Relaxed structures from a DFT study of interstitial Fe in Ta3N5 (Cmcm)

They can include metastable forms and reference structures, such as a clean host or a free molecule. Learned potentials proposed many of the starting structures, and made any amorphous part.

A periodic cell (FeN50Ta30, charge +2), relaxed in r2SCAN with forces of up to 0.12 eV/Å left:
81
Lattice="0 -10.2616 0 0 0 10.2984 -9.6807 -5.1308 0" pbc="T T T"
Ta -0.068 -1.444 0.493
Ta -7.733 -11.676 0.625
Ta -3.881 -11.643 0.604
Ta -5.785 -6.5 0.623
Ta -1.939 -6.522 0.633
N -9.678 -12.287 0.762
N -5.807 -12.252 0.753
N -3.865 -7.116 0.765
N -1.96 -1.984 0.758
N -7.767 -6.954 0.953
N -7.746 -9.803 1.183
N -3.859 -9.801 1.222
N -5.805 -4.655 1.233
N -1.913 -4.662 1.219
N -9.518 -14.962 1.274
Ta -9.67 -13.342 2.578
N -7.731 -12.66 2.574
Ta -7.664 -8.33 2.573
Ta -3.855 -8.288 2.576
N -5.774 -7.655 2.577
N -1.926 -7.561 2.578
N -9.664 -7.511 2.576
Fe -8.556 -5.867 2.579
Ta -5.781 -3.116 2.574
Ta -1.933 -3.115 2.573
N -3.86 -2.469 2.575
N -9.5 -14.962 3.883
N -3.85 -9.801 3.933
N -5.807 -4.655 3.917
N -1.916 -4.661 3.934
N -7.752 -9.802 3.969
N -7.769 -6.96 4.201
N -5.807 -12.252 4.394
N 0.001 -7.155 4.39
N -3.868 -7.116 4.386
N -1.96 -1.985 4.389
Ta -7.735 -11.677 4.53
Ta -3.882 -11.644 4.548
Ta -5.789 -6.499 4.528
Ta -1.942 -6.521 4.523
Ta -0.071 -1.447 4.662
Ta -9.676 -14.032 5.774
Ta -7.737 -8.971 5.797
Ta -3.883 -8.906 5.766
Ta -5.798 -3.777 5.774
Ta -1.95 -3.812 5.78
N -7.735 -13.425 5.909
N -9.661 -8.294 5.897
N -5.835 -8.288 5.884
N -1.934 -8.318 5.903
N -3.864 -3.19 5.917
N -7.738 -10.772 6.401
N -3.899 -10.761 6.377
N -5.816 -5.631 6.369
N -1.919 -5.649 6.385
N -0.074 -0.482 6.407
N -9.676 -13.051 7.724
N -5.798 -12.988 7.724
Ta -7.723 -12.333 7.724
Ta -3.853 -12.296 7.726
N -3.885 -7.857 7.728
N -7.748 -7.842 7.726
Ta -9.674 -7.168 7.729
Ta -5.82 -7.158 7.725
Ta -1.943 -7.195 7.727
N -1.923 -2.73 7.727
N -7.751 -10.774 9.045
N -0.055 -0.482 9.044
N -3.89 -10.761 9.07
N -5.814 -5.631 9.082
N -1.923 -5.648 9.069
N -7.737 -13.425 9.542
N -3.865 -3.19 9.536
Ta -7.739 -8.976 9.649
N -9.66 -8.295 9.554
N -5.838 -8.291 9.571
N -1.935 -8.32 9.553
Ta -9.678 -14.028 9.68
Ta -3.886 -8.906 9.683
Ta -5.8 -3.775 9.675
Ta -1.953 -3.809 9.668

A periodic cell (FeN50Ta30, charge +2, atomic moments summing to 2 μB), relaxed in r2SCAN with forces of up to 0.23 eV/Å left:
81
Lattice="0 -10.2616 0 0 0 10.2984 -9.6807 -5.1308 0" pbc="T T T"
Ta -0.071 -1.46 0.512
Ta -7.732 -11.667 0.623
Ta -3.881 -11.646 0.613
Ta -5.778 -6.504 0.622
Ta -1.938 -6.529 0.629
N -5.81 -12.253 0.748
N -9.676 -12.277 0.759
N -3.863 -7.124 0.763
N -1.963 -1.994 0.758
N -7.764 -6.937 0.942
N -7.738 -9.791 1.18
N -3.864 -9.802 1.223
N -5.797 -4.655 1.232
N -1.937 -4.672 1.216
N -9.512 -14.951 1.273
Ta -9.671 -13.326 2.575
N -7.733 -12.647 2.575
Ta -7.703 -8.321 2.575
Ta -3.87 -8.285 2.576
N -5.783 -7.641 2.577
N -1.929 -7.562 2.577
Fe -8.487 -5.768 2.576
Ta -5.784 -3.114 2.574
Ta -1.94 -3.147 2.575
N -3.874 -2.453 2.575
N -0.009 -2.482 2.575
N -9.499 -14.951 3.882
N -3.855 -9.803 3.932
N -5.792 -4.656 3.917
N -1.937 -4.672 3.937
N -7.739 -9.793 3.974
N -7.766 -6.945 4.215
N -9.678 -12.278 4.391
N -5.811 -12.256 4.399
N -3.865 -7.123 4.388
N -1.963 -1.995 4.391
Ta -7.735 -11.67 4.531
Ta -3.882 -11.647 4.54
Ta -5.78 -6.502 4.532
Ta -1.941 -6.528 4.527
Ta -0.071 -1.459 4.641
Ta -9.675 -14.034 5.78
Ta -7.734 -8.968 5.805
Ta -3.882 -8.913 5.766
Ta -5.796 -3.778 5.771
Ta -1.953 -3.813 5.782
N -7.736 -13.424 5.911
N -9.661 -8.29 5.891
N -5.832 -8.289 5.887
N -1.931 -8.324 5.902
N -3.865 -3.192 5.919
N -7.742 -10.77 6.403
N -3.898 -10.764 6.376
N -1.916 -5.652 6.386
N -5.809 -5.631 6.371
N -0.075 -0.488 6.396
N -9.676 -13.052 7.724
N -5.797 -12.986 7.724
Ta -7.721 -12.334 7.723
Ta -3.854 -12.296 7.726
N -3.882 -7.856 7.727
N -7.75 -7.835 7.726
Ta -9.678 -7.16 7.728
Ta -5.814 -7.155 7.727
Ta -1.943 -7.192 7.728
N -1.921 -2.735 7.726
N -7.747 -10.773 9.044
N -3.89 -10.764 9.071
N -1.917 -5.65 9.067
N -5.805 -5.63 9.081
N -0.068 -0.488 9.056
N -7.738 -13.425 9.539
N -3.866 -3.192 9.534
Ta -7.735 -8.973 9.64
N -9.659 -8.29 9.563
N -5.835 -8.291 9.569
N -1.931 -8.326 9.553
Ta -9.677 -14.032 9.674
Ta -3.884 -8.912 9.683
Ta -5.8 -3.776 9.676
Ta -1.956 -3.809 9.667

A periodic cell (FeN50Ta30, charge +2, atomic moments summing to 3.9 μB), relaxed in r2SCAN with forces of up to 0.14 eV/Å left:
81
Lattice="0 -10.2616 0 0 0 10.2984 -9.6807 -5.1308 0" pbc="T T T"
Ta -3.881 -11.663 0.62
Ta -7.748 -11.649 0.613
Ta -5.785 -6.56 0.578
Ta -1.936 -6.535 0.625
Ta -0.031 -1.428 0.586
N -5.823 -12.28 0.751
N -7.75 -7.061 0.82
N -3.868 -7.123 0.77
N 0 -7.15 0.757
N -1.956 -1.987 0.769
N -7.747 -9.791 1.201
N -3.882 -9.81 1.222
N -1.948 -4.678 1.219
N -9.444 -14.957 1.266
N -6.048 -4.695 1.262
Ta -9.677 -13.352 2.573
Ta -5.845 -13.355 2.576
N -7.755 -12.583 2.576
Ta -7.764 -8.305 2.574
Ta -3.89 -8.28 2.574
N -5.816 -7.589 2.576
N -1.936 -7.603 2.574
Fe -7.727 -5.373 2.601
Ta -1.959 -3.153 2.573
N -3.895 -2.489 2.575
N -0.015 -2.472 2.576
N -9.434 -14.958 3.888
N -3.877 -9.809 3.932
N -6.047 -4.696 3.892
N -1.936 -4.677 3.932
N -7.746 -9.791 3.955
N -7.751 -7.052 4.324
N -5.824 -12.279 4.399
N -0.002 -7.153 4.392
N -3.867 -7.121 4.376
N -1.959 -1.987 4.379
Ta -7.751 -11.651 4.54
Ta -3.884 -11.662 4.532
Ta -1.938 -6.532 4.529
Ta -5.783 -6.561 4.58
Ta -0.037 -1.429 4.572
Ta -9.674 -14.041 5.78
Ta -7.75 -8.93 5.788
Ta -3.869 -8.936 5.773
Ta -5.826 -3.774 5.782
Ta -1.95 -3.806 5.772
N -7.749 -13.42 5.926
N -5.815 -8.296 5.9
N -1.933 -8.328 5.897
N -3.882 -3.201 5.902
N 0.001 -3.163 5.895
N -3.9 -10.782 6.376
N -7.757 -10.749 6.398
N -1.924 -5.651 6.378
N -5.738 -5.627 6.374
N -0.088 -0.499 6.37
N -5.815 -13.021 7.725
Ta -7.741 -12.306 7.727
N -3.87 -7.87 7.726
N 0 -7.896 7.726
N -7.748 -7.812 7.727
Ta -5.79 -7.16 7.726
Ta -1.939 -7.182 7.726
N -1.941 -2.739 7.724
Ta -3.861 -2.054 7.726
Ta -0.009 -2.029 7.728
N -7.754 -10.75 9.055
N -3.895 -10.783 9.071
N -1.918 -5.651 9.071
N -5.742 -5.629 9.076
N -0.076 -0.499 9.08
N -7.75 -13.421 9.527
N -3.884 -3.202 9.549
N -5.816 -8.298 9.551
N -1.934 -8.331 9.556
N -0.002 -3.167 9.554
Ta -9.678 -14.039 9.667
Ta -7.752 -8.928 9.66
Ta -3.872 -8.935 9.676
Ta -5.83 -3.777 9.67
Ta -1.952 -3.804 9.676

A periodic cell (FeN50Ta30, charge +4, atomic moments summing to 3.7 μB), relaxed in r2SCAN with forces of up to 0.30 eV/Å left:
81
Lattice="0 -10.2616 0 0 0 10.2984 -9.6807 -5.1308 0" pbc="T T T"
Ta -0.089 -1.438 0.514
Ta -7.738 -11.658 0.612
Ta -3.887 -11.617 0.602
Ta -5.759 -6.474 0.626
Ta -1.946 -6.5 0.62
N -5.819 -12.221 0.737
N -0.002 -7.158 0.731
N -3.864 -7.082 0.76
N -1.961 -1.942 0.767
N -7.767 -9.744 1.128
N -7.77 -6.772 1.093
N -3.864 -9.77 1.204
N -5.851 -4.62 1.24
N -1.941 -4.641 1.201
N -9.453 -14.939 1.304
Ta -5.79 -13.321 2.567
N -7.749 -12.586 2.568
Ta -7.727 -8.393 2.565
Ta -3.884 -8.273 2.566
Ta -0.018 -8.153 2.569
N -5.791 -7.66 2.564
N -1.93 -7.522 2.566
Fe -8.219 -5.537 2.57
Ta -1.961 -3.137 2.567
N -0.013 -2.51 2.567
N -3.884 -2.423 2.566
N -9.445 -14.938 3.838
N -3.856 -9.769 3.928
N -5.873 -4.625 3.889
N -1.933 -4.642 3.936
N -7.753 -9.745 4.002
N -7.775 -6.796 4.063
N -5.817 -12.224 4.393
N -0.003 -7.156 4.401
N -3.867 -7.083 4.369
N -1.964 -1.946 4.366
Ta -7.739 -11.657 4.527
Ta -3.887 -11.614 4.534
Ta -5.766 -6.478 4.509
Ta -1.949 -6.503 4.518
Ta -0.091 -1.435 4.619
Ta -3.902 -8.889 5.756
Ta -0.009 -8.849 5.815
Ta -1.944 -3.785 5.774
Ta -5.791 -3.741 5.763
N -7.738 -13.39 5.894
Ta -7.736 -8.975 5.86
N -1.949 -8.294 5.897
N -9.64 -8.241 5.855
N -5.86 -8.243 5.857
N -3.857 -3.16 5.901
N -5.799 -5.598 6.345
N -7.743 -10.769 6.413
N -3.917 -10.733 6.372
N -1.909 -5.618 6.379
N -0.097 -0.458 6.362
N -5.786 -12.974 7.716
Ta -7.697 -12.332 7.717
Ta -3.847 -12.262 7.718
N -0.001 -7.924 7.718
N -7.76 -7.813 7.716
N -3.907 -7.809 7.716
Ta -1.979 -7.155 7.717
Ta -5.82 -7.1 7.715
N -1.905 -2.702 7.718
Ta -0.009 -1.977 7.717
N -7.739 -10.772 9.021
N -3.91 -10.731 9.06
N -5.798 -5.6 9.084
N -1.903 -5.619 9.053
N -0.085 -0.457 9.073
N -7.737 -13.395 9.539
N -1.948 -8.295 9.538
N -3.857 -3.16 9.536
Ta -7.735 -8.976 9.559
Ta -0.008 -8.848 9.623
N -9.64 -8.239 9.581
N -5.864 -8.242 9.582
Ta -3.902 -8.885 9.675
Ta -1.947 -3.786 9.657
Ta -5.792 -3.743 9.668

A periodic cell (FeN50Ta30, atomic moments summing to 2 μB), relaxed in r2SCAN with forces of up to 0.25 eV/Å left:
81
Lattice="0 -10.2616 0 0 0 10.2984 -9.6807 -5.1308 0" pbc="T T T"
Ta -3.86 -11.651 0.6
Ta -7.743 -11.646 0.608
Ta -5.806 -6.529 0.599
Ta -1.922 -6.489 0.624
Ta -0.01 -1.35 0.613
N -5.804 -12.239 0.747
N -9.666 -12.224 0.755
N -7.775 -7.072 0.756
N -3.851 -7.066 0.751
N -1.949 -1.968 0.761
Fe -5.811 -9.327 1.129
N -7.793 -9.79 1.248
N -3.845 -9.792 1.239
N -0.01 -9.762 1.224
N -5.814 -4.656 1.231
N -1.931 -4.635 1.225
N -5.815 -7.728 2.516
Ta -9.678 -13.363 2.57
N -7.734 -12.684 2.576
Ta -7.787 -8.219 2.59
Ta -3.847 -8.219 2.587
N -1.902 -7.524 2.573
Ta -5.817 -3.135 2.57
Ta -1.952 -3.103 2.575
N -3.885 -2.423 2.579
N -0.041 -2.385 2.583
N -7.762 -9.771 3.933
N -3.844 -9.77 3.929
N 0 -9.767 3.925
N -5.809 -4.664 3.927
N -1.927 -4.638 3.924
N -9.674 -12.222 4.394
N -5.812 -12.249 4.399
N -7.745 -7.082 4.386
N -3.874 -7.08 4.378
N -1.948 -1.963 4.399
Ta -7.743 -11.626 4.533
Ta -3.874 -11.627 4.527
Ta -1.926 -6.485 4.533
Ta -0.01 -1.355 4.525
Ta -5.808 -6.493 4.58
Ta -7.745 -8.894 5.763
Ta -3.871 -8.895 5.761
Ta -0.006 -8.884 5.767
Ta -1.933 -3.752 5.767
Ta -5.81 -3.742 5.768
N -7.744 -13.419 5.911
N -9.676 -8.281 5.911
N -5.805 -8.298 5.922
N -1.937 -8.281 5.914
N -3.872 -3.159 5.906
N -7.729 -10.74 6.377
N -3.893 -10.74 6.373
N -5.809 -5.627 6.376
N -1.932 -5.603 6.374
N -0.015 -0.471 6.374
N -9.671 -12.95 7.719
N -5.805 -12.972 7.712
Ta -7.729 -12.276 7.72
Ta -3.864 -12.278 7.716
N -7.748 -7.82 7.733
N -3.863 -7.819 7.734
Ta -5.8 -7.149 7.747
Ta -1.913 -7.133 7.728
N -1.94 -2.689 7.713
Ta -0.004 -2.004 7.72
N -7.762 -10.742 9.067
N -3.851 -10.743 9.058
N -5.809 -5.62 9.057
N -1.917 -5.603 9.069
N -0.01 -0.469 9.068
N -7.734 -13.423 9.533
N -1.909 -8.271 9.543
N -3.878 -3.161 9.529
N -0.029 -3.136 9.535
Ta -7.783 -8.881 9.64
Ta -3.845 -8.885 9.631
N -5.808 -8.355 9.588
Ta -9.677 -14.014 9.676
Ta -5.812 -3.773 9.69
Ta -1.944 -3.758 9.681

A periodic cell (FeN50Ta30, charge -2), relaxed in r2SCAN with forces of up to 0.19 eV/Å left:
81
Lattice="0 -10.2616 0 0 0 10.2984 -9.6807 -5.1308 0" pbc="T T T"
Ta -7.676 -11.607 0.625
Ta -3.928 -11.607 0.598
Ta -5.809 -6.548 0.586
Ta -1.905 -6.484 0.604
Ta -0.034 -1.341 0.609
N -5.796 -12.335 0.739
N -7.797 -7.039 0.75
N -9.637 -12.2 0.765
N -3.836 -7.024 0.757
N -1.981 -1.953 0.766
Fe -5.804 -9.204 1.074
N -0.021 -9.749 1.23
N -5.832 -4.679 1.248
N -1.911 -4.627 1.226
N -7.787 -9.773 1.256
N -3.829 -9.773 1.254
N -5.817 -7.756 2.491
Ta -9.678 -13.338 2.559
N -7.721 -12.681 2.582
Ta -7.777 -8.229 2.572
Ta -3.865 -8.236 2.582
N -1.901 -7.513 2.574
Ta -5.819 -3.144 2.576
Ta -1.96 -3.083 2.557
N -3.897 -2.41 2.588
N -0.052 -2.365 2.583
N -9.674 -14.893 3.92
N -7.789 -9.777 3.935
N -3.82 -9.776 3.937
N -5.801 -4.68 3.927
N -1.95 -4.636 3.916
N -5.814 -12.254 4.413
N -9.672 -12.217 4.396
N -7.749 -7.088 4.391
N -3.877 -7.081 4.397
N -1.947 -1.96 4.4
Ta -7.74 -11.627 4.545
Ta -3.877 -11.633 4.532
Ta -1.932 -6.485 4.512
Ta -0.007 -1.355 4.512
Ta -5.808 -6.502 4.581
Ta -7.748 -8.893 5.756
Ta -3.874 -8.899 5.763
Ta -0.006 -8.89 5.764
Ta -5.809 -3.759 5.78
Ta -1.932 -3.755 5.764
N -7.744 -13.431 5.907
N -9.678 -8.282 5.907
N -5.807 -8.317 5.929
N -1.933 -8.284 5.909
N -3.869 -3.167 5.896
N -7.708 -10.742 6.382
N -3.915 -10.745 6.377
N -5.819 -5.653 6.379
N -1.913 -5.606 6.369
N -0.02 -0.473 6.374
N -9.668 -12.953 7.711
N -5.797 -13.002 7.697
Ta -7.718 -12.288 7.729
Ta -3.866 -12.285 7.727
N -7.76 -7.825 7.731
N -3.851 -7.819 7.732
Ta -1.907 -7.138 7.725
N -1.939 -2.702 7.707
Ta -0.006 -2.003 7.727
Ta -5.794 -7.175 7.786
N -3.818 -10.745 9.04
N -5.778 -5.632 9.04
N -7.795 -10.755 9.054
N -1.914 -5.592 9.058
N -0.031 -0.454 9.063
N -7.728 -13.435 9.527
N -1.899 -8.255 9.55
N -3.882 -3.167 9.527
Ta -7.781 -8.895 9.633
Ta -3.849 -8.888 9.649
N -5.813 -8.395 9.615
N -0.038 -3.121 9.552
Ta -9.671 -13.994 9.691
Ta -5.815 -3.791 9.715
Ta -1.947 -3.743 9.687

A periodic cell (FeN50Ta30, charge -1, atomic moments summing to 1.2 μB), relaxed in r2SCAN with forces of up to 0.23 eV/Å left:
81
Lattice="0 -10.2616 0 0 0 10.2984 -9.6807 -5.1308 0" pbc="T T T"
Ta -7.694 -11.626 0.611
Ta -3.912 -11.625 0.592
Ta -5.807 -6.545 0.591
Ta -1.907 -6.482 0.62
Ta -0.026 -1.343 0.615
N -5.806 -12.32 0.742
N -9.65 -12.217 0.749
N -3.842 -7.051 0.75
N -7.784 -7.065 0.754
N -1.965 -1.959 0.759
Fe -5.799 -9.3 1.14
N -3.818 -9.774 1.246
N -0.014 -9.755 1.228
N -5.808 -4.684 1.24
N -1.917 -4.628 1.228
N -7.792 -9.78 1.257
N -5.814 -7.753 2.508
Ta -9.672 -13.348 2.561
N -7.725 -12.681 2.578
Ta -7.791 -8.212 2.582
Ta -3.84 -8.215 2.58
N -1.888 -7.507 2.572
Ta -5.816 -3.149 2.568
Ta -1.958 -3.085 2.563
N -3.894 -2.415 2.581
N -0.052 -2.366 2.586
N -9.678 -14.892 3.923
N -7.771 -9.772 3.933
N -3.845 -9.769 3.93
N -5.811 -4.674 3.927
N -1.943 -4.633 3.92
N -5.812 -12.253 4.405
N -9.671 -12.216 4.396
N -7.747 -7.08 4.389
N -3.873 -7.076 4.384
N -1.95 -1.957 4.401
Ta -7.74 -11.628 4.537
Ta -3.879 -11.627 4.526
Ta -1.927 -6.478 4.527
Ta -0.01 -1.351 4.523
Ta -5.809 -6.496 4.585
Ta -7.749 -8.892 5.759
Ta -3.87 -8.893 5.761
Ta -0.005 -8.884 5.765
Ta -1.933 -3.752 5.765
Ta -5.81 -3.748 5.774
N -7.745 -13.425 5.909
N -9.678 -8.279 5.91
N -5.806 -8.31 5.92
N -1.935 -8.279 5.913
N -3.872 -3.164 5.903
N -7.717 -10.739 6.375
N -3.896 -10.739 6.37
N -5.807 -5.636 6.378
N -1.916 -5.602 6.374
N -0.017 -0.469 6.376
N -9.673 -12.954 7.717
N -5.804 -12.992 7.701
Ta -7.725 -12.279 7.726
Ta -3.866 -12.281 7.72
N -7.754 -7.826 7.736
N -3.861 -7.817 7.736
Ta -1.91 -7.132 7.731
N -1.941 -2.697 7.709
Ta -0.006 -2.003 7.727
Ta -5.801 -7.16 7.754
N -3.841 -10.744 9.045
N -5.814 -5.635 9.05
N -7.791 -10.749 9.057
N -1.917 -5.594 9.067
N -0.023 -0.464 9.068
N -7.73 -13.433 9.526
N -1.908 -8.263 9.546
N -3.882 -3.166 9.521
N -0.031 -3.133 9.539
Ta -3.848 -8.888 9.644
N -5.809 -8.373 9.593
Ta -9.675 -14.003 9.681
Ta -7.78 -8.89 9.652
Ta -5.812 -3.79 9.701
Ta -1.949 -3.746 9.687

A periodic cell (FeN50Ta30, charge +3, atomic moments summing to 1 μB), relaxed in r2SCAN with forces of up to 0.12 eV/Å left:
81
Lattice="0 -10.2616 0 0 0 10.2984 -9.6807 -5.1308 0" pbc="T T T"
Fe -5.807 -10.26 0.004
Ta -9.647 -6.485 0.63
Ta -1.961 -6.489 0.634
N -5.808 -12.124 0.748
Ta -7.812 -11.727 0.731
Ta -3.793 -11.73 0.716
N -7.734 -7.15 0.715
N -3.883 -7.148 0.712
Ta -5.802 -6.477 0.67
N -0.045 -7.079 0.78
N -1.886 -1.948 0.785
N -9.654 -14.905 1.223
N -7.461 -9.802 1.174
N -4.164 -9.805 1.173
N -5.804 -4.612 1.211
N -1.973 -4.644 1.223
N -7.754 -12.717 2.571
Ta -7.726 -8.274 2.58
Ta -3.907 -8.278 2.57
Ta -0.054 -8.273 2.598
N -9.646 -7.602 2.574
N -1.975 -7.61 2.566
N -5.81 -7.516 2.568
Ta -5.812 -3.135 2.623
Ta -1.898 -3.139 2.602
N -3.864 -2.452 2.571
N -9.675 -14.915 3.934
N -7.771 -9.79 3.918
N -3.838 -9.79 3.917
N -1.929 -4.654 3.934
N -5.802 -4.645 3.928
N -5.81 -12.226 4.388
N -7.736 -7.119 4.381
N -3.881 -7.119 4.382
N -0.01 -7.104 4.377
N -1.93 -1.975 4.38
Ta -9.671 -6.507 4.534
Ta -5.805 -6.508 4.535
Ta -1.945 -6.504 4.538
Ta -7.759 -11.637 4.556
Ta -3.859 -11.636 4.553
Ta -3.856 -8.883 5.747
Ta -9.671 -14.017 5.766
Ta -7.755 -8.884 5.751
Ta -5.81 -3.751 5.77
Ta -1.943 -3.753 5.771
N -7.734 -13.401 5.923
N -5.805 -8.295 5.917
N -1.924 -8.286 5.927
N -0.004 -3.153 5.924
N -3.879 -3.14 5.924
N -7.778 -10.731 6.388
N -3.844 -10.731 6.386
N -5.813 -5.614 6.376
N -1.94 -5.606 6.37
N -0.005 -0.474 6.37
N -5.805 -13.004 7.736
N -9.64 -12.911 7.738
Ta -7.708 -12.242 7.733
Ta -3.89 -12.247 7.723
N -7.751 -7.807 7.734
N -3.861 -7.803 7.733
Ta -5.803 -7.124 7.682
Ta -1.88 -7.117 7.706
N -1.969 -2.657 7.73
Ta -0.037 -1.988 7.702
N -7.449 -10.715 9.132
N -4.156 -10.718 9.13
N -9.642 -5.615 9.081
N -5.811 -5.646 9.093
N -1.961 -5.615 9.081
N -1.889 -8.31 9.524
N -0.048 -3.18 9.52
N -7.731 -13.372 9.593
Ta -7.822 -8.79 9.587
Ta -3.803 -8.793 9.573
N -5.807 -8.396 9.557
Ta -5.813 -3.781 9.634
N -3.881 -3.109 9.589
Ta -9.654 -14.031 9.67
Ta -1.968 -3.774 9.674

A periodic cell (FeN50Ta30, charge +3, atomic moments summing to 2.9 μB), relaxed in r2SCAN with forces of up to 0.20 eV/Å left:
81
Lattice="0 -10.2616 0 0 0 10.2984 -9.6807 -5.1308 0" pbc="T T T"
Ta -0.072 -1.46 0.513
Ta -7.736 -11.67 0.623
Ta -3.884 -11.65 0.615
Ta -5.766 -6.511 0.615
Ta -1.937 -6.532 0.631
N -5.816 -12.258 0.749
N -9.677 -12.31 0.751
N -3.86 -7.119 0.766
N -1.962 -1.988 0.767
N -7.766 -6.916 0.959
N -7.751 -9.785 1.173
N -3.869 -9.803 1.221
N -5.892 -4.664 1.246
N -1.929 -4.674 1.216
N -9.46 -14.982 1.296
Ta -9.674 -13.337 2.576
N -7.741 -12.626 2.576
Ta -7.722 -8.336 2.574
Ta -3.877 -8.289 2.576
N -5.792 -7.64 2.577
N -1.925 -7.574 2.576
Fe -8.241 -5.63 2.576
Ta -5.8 -3.102 2.575
Ta -1.946 -3.148 2.575
N -3.878 -2.469 2.574
N -0.004 -2.466 2.577
N -9.453 -14.982 3.856
N -3.861 -9.803 3.934
N -5.901 -4.665 3.903
N -1.921 -4.675 3.937
N -7.746 -9.787 3.981
N -7.769 -6.926 4.202
N -9.678 -12.312 4.399
N -5.816 -12.26 4.399
N -3.861 -7.118 4.383
N -1.964 -1.99 4.384
Ta -7.738 -11.672 4.531
Ta -3.884 -11.65 4.538
Ta -5.769 -6.509 4.538
Ta -1.939 -6.531 4.525
Ta -0.074 -1.458 4.637
Ta -9.679 -14.02 5.817
Ta -7.738 -8.973 5.819
Ta -3.887 -8.918 5.766
Ta -5.8 -3.775 5.774
Ta -1.952 -3.816 5.78
N -7.738 -13.421 5.916
N -9.659 -8.286 5.888
N -5.839 -8.283 5.881
N -1.936 -8.328 5.902
N -3.866 -3.196 5.91
N -7.746 -10.773 6.407
N -3.904 -10.767 6.376
N -1.918 -5.655 6.384
N -5.777 -5.627 6.368
N -0.095 -0.488 6.385
N -9.678 -13.073 7.725
N -5.795 -12.993 7.724
Ta -7.705 -12.333 7.724
Ta -3.849 -12.296 7.726
N -3.889 -7.855 7.727
N -7.752 -7.828 7.727
Ta -1.966 -7.188 7.727
Ta -5.814 -7.146 7.725
N -1.92 -2.74 7.725
Ta -0.004 -2.027 7.727
N -7.749 -10.776 9.042
N -3.895 -10.768 9.072
N -1.913 -5.655 9.067
N -5.777 -5.627 9.082
N -0.087 -0.487 9.066
N -7.738 -13.423 9.534
N -3.867 -3.195 9.543
Ta -9.679 -14.017 9.641
Ta -7.738 -8.978 9.624
N -9.659 -8.285 9.566
N -5.842 -8.285 9.574
N -1.937 -8.33 9.551
Ta -3.888 -8.918 9.684
Ta -5.803 -3.775 9.675
Ta -1.955 -3.815 9.669

A periodic cell (FeN50Ta30, charge +3, atomic moments summing to 4.7 μB), relaxed in r2SCAN with forces of up to 0.17 eV/Å left:
81
Lattice="0 -10.2616 0 0 0 10.2984 -9.6807 -5.1308 0" pbc="T T T"
Ta -7.748 -11.669 0.607
Ta -3.872 -11.66 0.614
Ta -5.779 -6.56 0.585
Ta -1.944 -6.529 0.621
Ta -0.035 -1.431 0.591
N -5.817 -12.283 0.754
N -0.005 -7.152 0.76
N -3.87 -7.117 0.774
N -1.952 -1.981 0.773
N -7.749 -7.02 0.892
N -7.745 -9.803 1.19
N -3.877 -9.809 1.217
N -1.948 -4.676 1.216
N -9.399 -14.95 1.273
N -6.102 -4.687 1.272
Ta -5.808 -13.334 2.573
N -7.753 -12.648 2.575
Ta -7.761 -8.354 2.575
Ta -3.896 -8.292 2.575
Ta -0.024 -8.201 2.573
N -5.812 -7.62 2.578
N -1.946 -7.598 2.575
Fe -7.744 -5.296 2.579
Ta -1.949 -3.162 2.576
N -3.881 -2.484 2.575
N -0.013 -2.499 2.577
N -9.387 -14.956 3.878
N -3.872 -9.81 3.936
N -6.119 -4.693 3.875
N -1.937 -4.678 3.937
N -7.737 -9.806 3.967
N -7.751 -7.038 4.278
N -5.819 -12.29 4.397
N -0.006 -7.158 4.389
N -3.87 -7.117 4.376
N -1.954 -1.984 4.379
Ta -7.75 -11.672 4.546
Ta -3.874 -11.66 4.537
Ta -1.946 -6.53 4.534
Ta -5.783 -6.563 4.565
Ta -0.036 -1.434 4.559
Ta -9.678 -14.038 5.788
Ta -7.752 -8.945 5.8
Ta -3.875 -8.933 5.773
Ta -5.825 -3.769 5.79
Ta -1.945 -3.805 5.774
N -7.75 -13.416 5.926
N -9.668 -8.284 5.885
N -5.827 -8.282 5.887
N -1.937 -8.329 5.899
N -3.878 -3.203 5.903
N -7.763 -10.761 6.401
N -3.907 -10.78 6.379
N -5.729 -5.626 6.36
N -1.92 -5.649 6.381
N -0.09 -0.499 6.359
N -5.813 -13.034 7.724
Ta -7.745 -12.314 7.725
N -3.882 -7.867 7.726
N -0.003 -7.905 7.726
N -7.747 -7.823 7.727
Ta -1.948 -7.18 7.725
Ta -5.792 -7.148 7.724
N -1.93 -2.733 7.726
Ta -3.854 -2.05 7.726
Ta -0.007 -2.018 7.726
N -7.754 -10.759 9.053
N -3.902 -10.778 9.069
N -5.731 -5.625 9.087
N -1.913 -5.648 9.069
N -0.079 -0.497 9.088
N -7.751 -13.415 9.529
Ta -7.752 -8.944 9.645
N -9.669 -8.282 9.57
N -5.83 -8.28 9.568
N -1.939 -8.331 9.556
N -3.879 -3.2 9.55
Ta -3.877 -8.93 9.679
Ta -0.001 -8.904 9.66
Ta -5.826 -3.768 9.659
Ta -1.947 -3.803 9.675
